Computed values

Compound  Symmetry  System  Method  Remark  Result  experimental value
Y$_{7}$Pd$_{2}$S$_{2}$  Imm2, No. 44  -  DFT-r2SCAN  -  volume per atom 24.8 Å3/atom  -
Pt$_{2}$Ag$_{5}$  C2/m, No. 12  -  DFT-PBEsol  -  electronic DOS in a window of about ±0.2 eV centered on the Fermi energy 0.331 states/eV per atom  -
Pd$_{2}$Ag$_{5}$  P$\bar{1}$, No. 2  neutral vacancy on the silver sublattice (next to 8 Ag and 4 Pd), silver-rich, 28 atoms/cell  PET-MAD-S 1.6 (machine-learned potential)  -  formation energy E$_{f}$ 1.15 eV  -
CaPt2  P63/mmc  neutral B interstitial, 36-atom cell, Pt-rich  DFT-r2SCAN  -  formation energy E$_{f}$ 0.93 eV  -
Ni$_{3}$Sb$_{2}$As$_{2}$  P2$_{1}$/c, No. 14  (010)-oriented surface, 12.7-Å-thick slab  HISS  -  work function Φ 5.01 eV  -
Zr2CoSi  Pmc21  (010) surface, 10.6 Å film  optB88-vdW  -  work function Φ 3.63 eV  -
ordered Hf$_{2.5}$Zr$_{3.5}$FeNi  C2, No. 5  -  DFT-PBEsol  -  ρ 9.867 g/cm3; average nearest-neighbor distance ⟨d$_{NN}$⟩ 2.801 Å; a-axis lattice constant 6.368 Å; b lattice parameter 14.61 Å; lattice parameter c 6.366 Å; cell angle beta (conventional cell) 90.00 degrees  -
La5Ga2  Ibam  -  DFT-HSE06  -  electronic DOS in a window of about ±0.4 eV centered on the Fermi energy 0.882 states/eV per atom  -
Ir3Cu2  R-3m  (10-11) surface, 9.2 Å film  DFT-PBEsol  -  work function Φ 5.17 eV  -
filled skutterudite LaRu4As12  Im-3  Pt substituting for Ru, 1 in 8  rev-vdW-DF2  doubtful: it includes the strain energy of another functional's geometry  ΔE$_{sub}$ -0.94 eV  -
Mo2Pd10CuAg3  Amm2  -  MACE-MPA-0 (machine-learned potential)  -  formation enthalpy -0.06 eV/atom  -
V$_{4}$Cr$_{3}$  Cm, No. 8  (010)-oriented surface, 7.2-Å-thick slab  DFT-PBEsol  -  work function Φ 4.07 eV  -
MnAu$_{6}$Cd$_{2}$  C2/m, No. 12  -  PET-OMat-S (machine-learned potential)  not the ground state  Debye temperature (elastic) 156.5 K  -
Zr$_{4}$GaPN$_{2}$  P$\bar{6}$m2, No. 187  -  DFT-r2SCAN  -  a-axis lattice constant 3.344 Å; lattice parameter c 12.96 Å  -
BaMg$_{11}$Zn  C2/m, No. 12  neutral native magnesium interstitial, vs. pure elements, 52 atoms/cell  MS-B86bl  doubtful: it includes the strain energy of another functional's geometry  formation energy E$_{f}$ 1.31 eV  -
InGaAlSb$_{3}$  Amm2, No. 38  -  DFT-PBEsol  without LO-TO splitting  highest optical phonon frequency at Γ 191 1/cm  -
ordered W$_{0.25}$Mo$_{0.75}$S$_{1.5}$Se$_{0.5}$  Imm2, No. 44  neutral antisite sulfur on the selenium sublattice, simulation box of 24 atoms  DFT-HSE06  -  calculated width of the largest electronic gap close to E$_{F}$ 1.198 eV; calculated E$_{gap}$ (HOMO-LUMO) 1.198 eV  -
Mn$_{2}$AlSi  I4/mmm, No. 139  (100)-oriented surface, 3.7-Å-thick slab  PBEsol+SOC  -  magnetic moment per atom 1.49 μB/atom  -
BaLa$_{3}$Ag$_{4}$  P4/mmm, No. 123  substitutional indium on the silver site, 1/16 substitution  DFT-r2SCAN  -  electronic DOS in a window of about ±0.4 eV centered on the Fermi energy 0.865 states/eV per atom  -
BaCuAsS4  I-4  -  EV93  doubtful  mean high-frequency relative permittivity 6.150; static refractive index n(0) averaged over directions 2.480  -
Mg$_{6}$ZnAl  P3m1, No. 156  neutral antisite magnesium on the zinc sublattice, vs. pure elements, 72 atoms/cell  DFT-r2SCAN  -  formation energy E$_{f}$ 0.28 eV  -
HgZn$_{2}$S$_{2}$Te  P3m1, No. 156  substitutional phosphorus on the tellurium site (next to 4 Zn), 1/8 substitution  r2SCAN+rVV10  -  ΔE$_{sub}$ 0.48 eV  -
Mg6RhAg  I4/mmm  -  r2SCAN+SOC  -  electronic DOS in a window of about ±0.2 eV centered on the Fermi energy 0.324 states/eV per atom  -
ordered Ba$_{0.5}$Ca$_{0.5}$P  P$\bar{6}$m2, No. 187  -  MACE-MPA-0 (machine-learned potential)  -  second-order elastic constant C$_{44}$ 28.76 GPa; Poisson's ratio (Hill) 0.256; polycrystalline longitudinal sound velocity 4.946 km/s; shear sound speed (polycrystalline) 2.834 km/s; Debye temperature (elastic) 305.9 K  -
M-type lutetium tantalate  -  substitutional cadmium on the tantalum site, Cd doping level: 12.5%  DFT-HSE06  -  calculated width of the largest electronic gap close to E$_{F}$ 3.485 eV; calculated E$_{gap}$ (HOMO-LUMO) 0.612 eV; total spin magnetic moment of the cell 3 μ_B; maximum site-projected spin moment 0.820 μ_B  -
V$_{4}$Mo$_{5}$  I4/mmm, No. 139  (110)-oriented surface, 12.9-Å-thick slab  DFT-PBEsol  -  surface energy per unit area 2.97 J m⁻²  -
Ti$_{5}$Sn$_{3}$  P6$_{3}$/mcm, No. 193  substitutional lutetium on the titanium site (8-fold site), 1/20 substitution  DFT-r2SCAN  -  a-axis lattice constant 8.076 Å; lattice parameter c 5.483 Å; average bond length at the dopant site (8 nearest neighbors) 2.893 Å; volumetric strain based on volume per atom 1.976 %  -
RuIr  I4$_{1}$/amd, No. 141  -  DFT-PBEsol  -  electronic DOS in a window of about ±0.2 eV centered on the Fermi energy 0.906 states/eV per atom; mean Fermi velocity ⟨v$_{F}$⟩ 6.585 10⁵ m/s  -
AgCu2Al  P4mm  (110) surface, 10.9 Å film  SevenNet-0 (machine-learned potential)  -  surface energy per unit area 0.97 J m⁻²  -
MgPbF6  R-3  -  PET-OMat-S (machine-learned potential)  -  volume per atom 15.2 Å3/atom  volume = 13.88 Å³/atom (diffraction)
Al2B4N3P3  C222  neutral N vacancy (next to 2 B), 48-atom cell  DFT-r2SCAN  -  total spin magnetic moment of the cell 0.926 μ_B; maximum site-projected spin moment 0.103 μ_B  -
SrMg$_{5}$In$_{6}$  Cmmm, No. 65  (010)-oriented surface, 14.2-Å-thick slab  DFT (LDA)  doubtful: it includes the strain energy of another functional's geometry  surface energy per unit area 0.84 J m⁻²  -